DFT-PBEsol predicts that the (100) face of orthorhombic PdSi (11.1 Å thick film) has an average DOS within approximately ±0.2 eV of the Fermi level of 0.365 states/eV per atom. DFT-PBE gives a (100) film of AgIn (about 7 Å thick (on the ordered crystal's own axes), with Ga for the outermost In) an electron work function of 4.30 eV. DFT-PBEsol gives the (11-20) face of ordered Hg0.5Zn0.5Te (space group No. 160) (4.4 Å thick film) an ionization potential (IP) of 5.21 eV. PBE+D3(BJ) predicts that a 2D sheet of TiAsCl (space group No. 156) (number of layers: 3) (remark: doubtful) has a CBM depth below vacuum of 4.47 eV. DFT-PBEsol gives an Ag_Cu center in CoCuAl (space group No. 216) (substitution level 1/8) an energy of substitution of 0.84 eV. PBE+D3(BJ) gives the (110) face of RbKBrI (space group No. 123) (3.5 Å thick film) an ionization potential (IP) of 5.63 eV. DFT (LDA) predicts that a neutral Si-on-Ge antisite (site 1 of 2) in GeSiC2 (space group P3m1) (under -1% of biaxial strain in the (0001) plane, 32-atom cell, from the pure elements) (remark: doubtful: it includes the strain energy of another functional's geometry) has an E_form of -1.36 eV. hybrid DFT (HSE06) gives the (010) face of BiSc2N3 (space group No. 71) (4.8 Å thick film) a calculated smallest direct gap of 2.932 eV. MACE-MPA-0 (machine-learned potential) predicts that half-Heusler MgAgSb has a cell volume per atom of 23.8 Å³ per atom. When MgAgSb (I-4c2) is measured, the volume is 22.27 Å³/atom (diffraction). DFT-PBE predicts that the (001) face of karrooite (MgTi2O5) (space group No. 63) (5.1 Å thick film) has a CBM depth below vacuum of 3.26 eV. DFT (r2SCAN) predicts that a Sb_Ru center in cubic RuSe2 (substitution level 1/8) has a lattice constant a of 6.082 Å, a mean distance between the dopant and its 6 nearest neighbours of 2.763 Å and a change in average atomic volume of 5.687 %. DFT-PBEsol gives the (100) surface of MgGeO3 (space group C2/m) (12.4 Å film) a mean nearest-neighbour (NN) spacing of 1.812 Å, a film thickness (nucleus to nucleus) of 12.18 Å and a min. internuclear distance of 1.719 Å. hybrid DFT (HSE06) gives a neutral V_Tl center in a sheet of Tl2O (36-atom simulation cell) a calculated widest band gap in the vicinity of the Fermi level of 1.194 eV and a highest spin moment of any atom of 0.061 μB. PET-OMat-S (machine-learned potential) gives a Zn_Fe center in FeCoNi (space group No. 107) (substitution level 1/9) an energy of substitution of -0.09 eV. DFT-PBE gives Ti2TaVSi4 (space group Pmm2) a lattice constant a of 3.516 Å, a lattice parameter b of 7.488 Å, a lattice parameter c of 4.438 Å, a ρ of 6.253 g cm⁻³, a mean nearest-neighbour (NN) spacing of 2.548 Å and a mean nearest-neighbour (NN) distance of vanadium for a coordination number of 12 of 2.743 Å. DFT-PBE predicts that the (100) surface of WTaO4 (space group P-421m) (7.5 Å film) has an electron work function of 4.72 eV.